At the PBEsol level, silicon on the germanium site (Si_Ge) in Al₃Ge₂RuZr₃ (space group P31m) (1 in 6) shows a DOS near E_F (about ±0.4 eV) of 0.542 states/eV per atom.

According to r2SCAN+D3(BJ), gallium on the tin site (Ga_Sn) (site 1 of 2) in S₄SnZr (space group P1) (1 in 4) has a substitution energy E_sub of 0.81 eV.

According to HSEsol, 1T-niobium diselenide (space group P3̄m1) has a DOS near E_F (about ±0.4 eV) of 0.455 states/eV per atom.

According to r2SCAN, the (100) face of Au₈SnZn₂ (space group C2/m) (21.2 Å film) has a work function Φ of 4.85 eV.

At the HSE06 level, the (110) face of InPd₂ (space group C2/m) (11.1 Å film) shows a calculated bandgap of 0.00 eV.

According to HSE06, AgAuCs₃I (space group C2/c) has a formation energy per atom of -0.62 eV per atom.

At the HSE06 level, the (010) face of AgPt₅ (space group Cmmm) (11.8 Å film) shows a work function Φ of 5.74 eV.

At the r2SCAN level, a neutral vacant strontium site (Va_Sr) in Al₃Au₄GaSr₂ (space group P4̄m2) (30-atom cell, from the pure elements) shows an E_f of 3.45 eV.

According to r2SCAN, Au₂Pt (space group P3̄m1) has a formation energy per atom of 0.01 eV per atom.

At the PBEsol level, HfMg₃Mn₂N₆ (space group C2/m) (remark: not the ground state) shows a polycrystalline transverse sound velocity of 4.833 km/s and a θ_D^el of 746.0 K.

According to PET-OMat-S (machine-learned potential), ZrRhAs (space group F-43m) has a longitudinal sound speed in the polycrystalline material of 5.260 km/s, a polycrystalline transverse sound velocity of 2.659 km/s and a θ_D^el of 332.9 K.

At the r2SCAN level, a neutral vacant tellurium site (Va_Te) in BeSe₂TeZn₂ (space group P3m1) (24-atom cell, from the pure elements) shows an E_f of 3.94 eV.

According to r2SCAN, Fe₄PdPt (space group F4̄3m) has a DOS near E_F (about ±0.4 eV) of 0.484 states/eV per atom, a spin polarization ratio near the Fermi energy of -50.00 %, a polycrystalline shear modulus in the Voigt-Reuss-Hill approximation of 88.45 GPa, a Hill-averaged Young's modulus of 229.2 GPa, an elastic tensor component C11 of 266.0 GPa and an elastic tensor component C12 of 147.3 GPa.

At the r2SCAN+D3(BJ)-ATM level, Al₂Mg₄N₇SeTa₂ (space group Cc) (middle pair) (remark: doubtful: it includes the strain energy of another functional's geometry) shows an energy of the pair relative to the two isolated defects of -0.600 eV.

At the HSE06 level, the (010) face of ClO₃SeTb (space group Pnma) (3.5 Å film) shows a magnetization M of 1.00 Bohr magnetons per atom.

At the HSE06 level, MgTe₂Zn (space group Pnma) shows a calculated widest gap in the density of states around E_F of 2.623 eV and a calculated HOMO-LUMO gap of 2.623 eV.

According to r2SCAN, Na substituting for Ge in stannite Cu2CdGeSe4 (space group I-42m) (1 in 4) has a calculated HOMO-LUMO gap of 0.000 eV.

According to r2SCAN, copper on the silver site (Cu_Ag) in Ag₂Pd₉Sc (space group P4/mmm) (1 in 8) has a substitution energy E_sub of -0.01 eV.

According to LDA, Co2FeSi (space group Fm-3m) has a DOS near E_F (about ±0.4 eV) of 1.232 states/eV per atom, a spin polarization ratio near the Fermi energy of -66.05 % and a max. atomic spin moment m_s of 2.539 μB. In the lab, it shows an ordered moment of 2.6 μB (L2_1 full Heusler, for Fe, 300 K, XMCD at L2).

At the PET-OMat-S+D3(BJ) (machine-learned potential) level, a neutral Ca vacancy in SrCaNI (space group P63mc) (32-atom cell, from the pure elements) shows an E_f of 4.77 eV.

At the r2SCAN level, GaN₂NiTi₄ (space group P6̄m2) shows a formation energy per atom of -1.20 eV per atom.

At the PET-OMat-S (machine-learned potential) level, arsenic on the tellurium site (As_Te) (next to 6 Pb) in PbSeSnTe (space group R3̄m) (1 in 8) shows a substitution energy E_sub of 0.91 eV.

According to LDA, bromine on the tellurium site (Br_Te) (site 1 of 2) in Bi₃SbTe₄Y₈ (space group R3̄m) (1 in 8) has a DOS near E_F (about ±0.4 eV) of 0.462 states/eV per atom.

According to r2SCAN+SOC, gallium on the indium site (Ga_In) (site 3 of 5) in Au₄In₅Sn₃ (space group Cm) (1 in 15) (remark: doubtful: it includes the strain energy of another functional's geometry) has a substitution energy E_sub of 0.23 eV.

At the HSE06 level, BrClH₆K₄Pd₂ (space group Imm2) shows a calculated bandgap of 3.60 eV.

At the HSE06 level, the (101) face of AcAsOZn (space group P4/nmm) (11.3 Å film) shows a calculated bandgap of 1.56 eV.

At the HSE06 level, lead on the antimony site (Pb_Sb) in SbTi₃ (space group I4/mmm) (1 in 9) (remark: doubtful) shows a substitution energy E_sub of 0.97 eV.

At the r2SCAN level, As substituting for P in Ag2PO4 (space group Fddd) (1 in 6) (remark: doubtful: it includes the strain energy of another functional's geometry) shows a substitution energy E_sub of 3.97 eV.

According to r2SCAN, the (010) face of Mg₂O₇Ta₂ (space group P1̄) (15.4 Å film) has an electron affinity χ of 2.59 eV.

At the r2SCAN level, the (112̄0) face of Al₂Co₂Cu₃ (space group R3m) (3.9 Å film) shows a magnetization M of 0.57 Bohr magnetons per atom.

According to PBEsol, the (100) face of AuIrTi (space group C2/m) (8.7 Å film) has a surface energy γ of 2.16 J/m2.

At the evGW@r2SCAN level, gallium on the tin site (Ga_Sn) (site 2 of 2) in GeMgO₆Sn₂ (space group R3) (1 in 8) (remark: doubtful) shows a calculated widest gap in the density of states around E_F of 2.142 eV.